Simulation summary

When LuGeNO2 (Imma) is calculated with HSE06, the mass per unit volume is 9.302 g/cm³, the mean distance to the closest neighbouring atom is 1.986 Å, the length of lattice vector a is 5.260 Å, the unit-cell parameter b is 7.383 Å, the unit cell dimension c is 5.399 Å and the average distance from the Lu site to its 11 nearest neighbors is 2.621 Å.
We ran PBEsol on WNi3 (Pm-3m) and found that its lowest optical phonon frequency at Γ (imaginary shown as negative) is 154.3 cm⁻¹.
We ran r2SCAN+SOC on B2 CoGa (Pm-3m) and found that its density of electronic states g(E) within roughly 0.2 eV on either side of the Fermi level is 0.628 states/eV per atom.
We ran vdW-DF2 on InGaB2N4 (I-42m) and found that its electron effective mass is 0.24 mₑ.
We ran WC on In2NSb (Pmc21) and found that its density of electronic states g(E) within roughly 0.2 eV on either side of the Fermi level is 0.244 states/eV per atom.
When HfTi2Au (P4/mmm) (on the lattice of HfZr2Au) is calculated with WC+SOC, the calculated VBM–CBM gap is 0.0 eV.
We ran rVV10 on Hf2SSeTe2 (P3m1) and found that its lowest optical phonon frequency at Γ (imaginary shown as negative) is 20.17 cm⁻¹.
When BaMgAu2Al2 (P-3m1) is calculated with r2SCAN+SOC, the mean atomic volume is 23 Å³/atom.
We ran r2SCAN+SOC on Al8P4As3Sb (P3m1) (ε = -2.25% along [11-20], all other strain components zero) and found that its calculated VBM–CBM gap is 0.2 eV.
We ran HSEsol on Y2Ag2Ga (Cmmm) (remark: without LO-TO splitting) and found that its top zone-centre optical mode is 182 cm⁻¹.
When AgYPd2 (P4/mmm) is calculated with PET-OMat-S (machine-learned potential), the elastic tensor component C44 is 40.18 GPa and the VRH Poisson's ratio is 0.354.
We ran PBEsol on Sn2PbSSeTe (I4mm) and found that its E_mix (ref. Pb3SSeTe and Sn3SSeTe, both I4mm) is -11.48 meV/atom.
We ran r2SCAN on Hf2TiSe6 (C2/m) (remark: doubtful: it includes the strain energy of another functional's geometry) and found that its enthalpy of formation is -1.5 eV atom⁻¹.
We ran HSE06 on Ba2Mg2P2O (I4/mmm) and found that its calculated VBM–CBM gap is 1.0 eV.
We ran PBEsol on Si4C3Ge (P-43m) (under 6 GPa pressure) (remark: metallic, and in good metals electrons carry most of the heat; the lattice part leaves out scattering by electrons, so may be too high) and found that its lowest optical phonon frequency at Γ (imaginary shown as negative) is 195.5 cm⁻¹, its mean phonon thermal conductivity κph at a temperature of 300 K is 78.23 W m⁻¹ K⁻¹ and its mean phonon thermal conductivity κph at room temperature, excluding phonon-isotope scattering is 92.99 W m⁻¹ K⁻¹.
We ran PBEsol on MgAg2Al2 (C2/m) ((001) biaxial strain, ε = +3.6%) (remark: without LO-TO splitting) and found that its top zone-centre optical mode is 298 cm⁻¹.
We ran r2SCAN on Mg2CdZnSe4 (Amm2) and found that its length of lattice vector a is 4.186 Å, its unit-cell parameter b is 8.405 Å, its unit cell dimension c is 11.82 Å, its mass per unit volume is 4.330 g/cm³ and its mean distance to the closest neighbouring atom is 2.524 Å.
When MgGeN2 (Pna21) is measured, a = 5.494, b = 6.611, c = 5.166 Å (wurtzite-derived orthorhombic, powder, on the paper's own axes) and the density is 4.41 g/cm³ (X-ray density, X-ray powder diffraction). We ran r2SCAN on orthorhombic MgGeN2 (Pna2_1) and found that its length of lattice vector a is 5.497 Å, its unit-cell parameter b is 6.606 Å, its unit cell dimension c is 5.171 Å, its mass per unit volume is 4.419 g/cm³, its mean distance to the closest neighbouring atom is 1.910 Å and its average distance d_avg from Ge to the 4 nearest atoms is 1.865 Å.
When In3Ga3Sb5As (P3m1) is calculated with PET-OMat-S (machine-learned potential), the arithmetic mean of the Voigt and Reuss shear moduli is 22.18 GPa, the E_VRH is 56.10 GPa, the elastic tensor component C11 is 71.74 GPa, the elastic tensor component C12 is 24.59 GPa, the elastic tensor component C13 is 20.81 GPa and the elastic tensor component C33 is 82.00 GPa.
When kotulskite (PdTe) (P6_3/mmc) (under uniaxial strain of -0.75% in the [0001] direction) is calculated with PET-OMat-S (machine-learned potential) (remark: without LO-TO splitting), the top zone-centre optical mode is 177 cm⁻¹.
We ran PBEsol on B6NP5 (Pmm2) (remark: doubtful) and found that its static dielectric constant is 11.
In experiments on KNO3 (R3m), the volume is 15.04 Å³/atom (123 K, diffraction). We ran SCAN on KNO3-III and found that its mean atomic volume is 15 Å³/atom.
We ran r2SCAN+D3(BJ)-ATM on CsRbGeBr4 (I4mm) and found that its lowest optical phonon frequency at Γ (imaginary shown as negative) is -39.83 cm⁻¹, its average high-frequency dielectric constant is 4.726 and its long-wavelength index of refraction (isotropic average) is 2.174.
When WC-type MoN (P-6m2) is calculated with r2SCAN, the density of electronic states g(E) within roughly 0.2 eV on either side of the Fermi level is 0.533 states/eV per atom and the average band velocity magnitude at EF is 6.464 10⁵ m/s.